Benchmark for Li3BS3 (Pnma)

### Volume
| source | value | notes |
|---|---|---|
| r2SCAN+rVV10 | 17.71 Å³/atom | calculated |
| DFT (r2SCAN) | 18.05 Å³/atom | calculated |
| HSE06+D3 | 16.63 Å³/atom | calculated |
| hybrid DFT (HSE06) | 18.06 Å³/atom | calculated |
| measured | 18.05 Å³/atom | 293 K, diffraction |